Simulation summary

At the HSE level, the (100) surface of Pt2GeSn (space group Pmmn) (4.0 Å film) shows a calculated bandgap energy of 0.00 eV.
According to HSE, vanadium replacing Cr in cubic intermetallic Cr$_{2}$Rh (space group Fd$\bar{3}$m) (1 out of 16) has a ΔE$_{sub}$ of -1.69 eV.
According to SevenNet-l3i5 (machine-learned potential), rhombohedral lithium calcium silver phosphide Li$_{2}$CaAg$_{2}$P$_{2}$ (space group R$\bar{3}$m) has a V/N of 17.7 Å3/atom.
At the vdW-DF2 level, a (001)-oriented slab of intermetallic TiTaSn (~7 Å thick, outermost Sn replaced by Al) shows a density of states within about 0.2 eV of the Fermi energy of 1.448 states/eV per atom.
According to r²SCAN, orthorhombic magnesium mercury selenide MgHgSe$_{2}$ (space group Pmn2$_{1}$) has an a-axis lattice constant of 4.301 angstrom, a unit cell dimension b of 8.535 angstrom and a lattice parameter c of 6.065 angstrom.
At the GGA-PBEsol level, neutral Pt on the Sc site (Pt$_{\mathrm{Sc}}$) (14-fold site) in rhombohedral intermetallic Sc$_{4}$Pt$_{2}$PdAg (space group R$\bar{3}$m) (32-atom supercell, referenced to the pure elements) shows an E$_{form}$ of 0.28 eV.
When undoped K2PtI6 (P4/mnc) is measured, the band gap is 1.36 eV (powder). According to GGA-PBEsol, Se replacing I (Se$_{\mathrm{I}}$) (5-fold site) in tetragonal potassium platinum iodide K$_{2}$PtI$_{6}$ (space group P4/mnc) (1 out of 24) has a calculated largest gap near E$_{F}$ of 0.537 eV and a calculated occupied-unoccupied gap of 0.000 eV.
At the r²SCAN level, monoclinic Mn$_{2}$Cu$_{2}$Rb$_{2}$TeS$_{3}$ (space group C2) (remark: not the ground state) shows a V/N of 23.9 Å3/atom.
At the PET-OMAD-S (machine-learned potential) level, triclinic intermetallic Pd$_{2}$Au$_{4}$InSn$_{7}$ (space group P1) shows a Debye temperature from elastic constants of 157.6 K.
According to r²SCAN, neutral Nb on the Ti site (Nb$_{\mathrm{Ti}}$) in tetragonal intermetallic TiNbCo$_{5}$Al (space group P4/mmm) (simulation box of 32 atoms) has a density of states within about 0.4 eV of the Fermi energy of 0.493 states/eV per atom, a DOS spin polarization near E$_{F}$ of -3.44 %, a net magnetic moment of the simulation cell (spin only) of 3.995 μB and a largest on-site spin moment of 1.250 μB.
At the r²SCAN level, tetragonal magnesium arsenide MgAs$_{2}$ (space group I4$_{1}$22) shows a calculated largest gap near E$_{F}$ of 1.178 eV and a calculated occupied-unoccupied gap of 1.178 eV.
According to PET-OMat-S (machine-learned potential), Sn replacing Ta (Sn$_{\mathrm{Ta}}$) in 2H-TaSe$_{2}$ (1 out of 8) (remark: doubtful: it includes the strain energy of another functional's geometry) has a ΔE$_{sub}$ of 2.94 eV.
At the r²SCAN level, monoclinic Zn$_{4}$Mg$_{2}$SeS$_{4}$Te (space group Cm) shows an avg. distance from Se to its 4 NNs of 2.477 angstrom and an avg. distance from S to its 4 NNs of 2.405 angstrom.
At the r²SCAN level, an orthorhombic magnesium cadmium sulfide Mg$_{2}$CdS$_{3}$(010) slab (space group Fdd2) (12.1 Å thick) shows a surface energy γ of 0.58 J/m2.
In the lab, Co2Al5 (P63/mmc) shows a = 7.656, c = 7.593 Å (D8_11). According to r²SCAN, hexagonal intermetallic Co$_{2}$Al$_{5}$ (space group P6$_{3}$/mmc) has an a-axis lattice constant of 7.612 angstrom and a lattice parameter c of 7.521 angstrom.
At the r²SCAN+SOC level, neutral Sc on the Ag site (Sc$_{\mathrm{Ag}}$) (next to 11 Ag and 1 Sc) in tetragonal intermetallic ScAg$_{8}$ (space group I4/mmm) (simulation box of 27 atoms) shows a density of states within about 0.4 eV of the Fermi energy of 0.491 states/eV per atom.
According to BEEF-vdW, Cd replacing In (Cd$_{\mathrm{In}}$) (site 1 of 2) in trigonal indium gallium aluminum arsenide In$_{2}$GaAlAs$_{4}$ (space group P3m1) (1 out of 8) has a ΔE$_{sub}$ of 0.64 eV.
At the r²SCAN+D3(BJ)-ATM level, a trigonal AlHgSCl(11$\bar{2}$0) slab (space group P3m1) (5.4 Å thick) shows an IP of 6.69 eV.
According to r²SCAN, trigonal Zn$_{2}$CdSTe$_{2}$ (space group P3m1) has a m$_{h}$* (harmonic average over directions) of 0.252 m0.
At the r²SCAN level, the (100) surface of Ag2GaAl6 (space group C2/m) (4.2 Å film) shows a surface energy γ of 1.05 J/m2.
According to GGA-PBEsol, a monoclinic intermetallic Mg$_{3}$Pt$_{7}$(100) slab (space group C2/m) (20.8 Å thick) has a vacuum work function of 4.20 eV.
According to optB88-vdW, a (10-10) film of MgSc2B6 (about 14 Å thick ({11-20} on the underlying hexagonal axes), with Zr for the outermost Sc) has a vacuum work function of 4.12 eV.
At the GGA-PBEsol level, the (110) surface of Co4ZnAl5 (space group P4/mmm) (4.0 Å film) shows a vacuum work function of 4.73 eV.
According to GGA-PBEsol, a monoclinic Ge$_{4}$Si(100) slab (space group C2/m) (slab thickness 5.7 Å, H-passivated) has an excess energy per unit surface area vs. the bulk and free H$_{2}$ molecules of 0.457 J/m2.
Experimentally, bulk TiSi (Pnma) has a band gap of 0 eV (metallic, no gap). At the HSEsol level, an orthorhombic titanium silicide TiSi(100) slab (space group Cmmm) (5.4 Å thick) shows a calculated bandgap energy of 0.00 eV.
At the EAM (force field) level, monoclinic intermetallic CoAg$_{3}$Cu$_{2}$ (space group C2/m) shows a lowest optical phonon frequency at Γ (imaginary shown as negative) of 74.34 cm-1.
At the r²SCAN level, the (110) surface of Mg2Sc3Cu (space group P4/mmm) (4.6 Å film) shows an average nearest-neighbor distance ⟨d$_{NN}$⟩ of 2.789 angstrom, a height difference between the highest and lowest nuclei in the film of 2.242 angstrom and a shortest interatomic distance d$_{min}$ of 2.564 angstrom.
According to r²SCAN, the (010) surface of In2F3 (space group C2/m) (8.6 Å film) has an IP of 5.18 eV.
According to HSE, CaRhSiN (space group P4/nmm) has a calculated bandgap energy of 0.00 eV.
At the r²SCAN+SOC level, a neutral Ga vacancy in Sc4AgZnGa2 (space group R-3m) (32-atom cell) shows a density of states within about 0.4 eV of the Fermi energy of 0.752 states/eV per atom.
According to HISS, the (10-10) surface of HfPdNiAl (space group P-3m1) (10.8 Å film) has a calculated bandgap energy of 0.00 eV.
At the MS-B86bl level, a neutral vacancy on the La sublattice (V$_{\mathrm{La}}$) (20-fold site) in rhombohedral intermetallic Mg$_{2}$La$_{3}$Al$_{7}$ (space group R$\bar{3}$m) (simulation box of 48 atoms) shows a density of states within about 0.4 eV of the Fermi energy of 0.390 states/eV per atom.